formula  space group  functional  result  measured
3R-AgAlO2  -  B3LYP  calculated widest gap near the Fermi level 3.191 eV; calculated gap between filled and empty levels 3.191 eV  optical gap = 3.6 eV (powder, diffuse reflectance)
monoclinic Si4 Ti1 V1  C2  DFT-LDA  density of states within about 0.4 eV of the Fermi level 0.489 states/eV per atom  -
tetragonal Br2 Cu1 H4 O4 Pb2  P4mm  SevenNet-0 (machine-learned potential)  formation energy -1.02 eV per atom  -
orthorhombic Al1 As2 Ga5 Sb4  C222  DFT-LDA  volume 25.9 Å³ per atom  -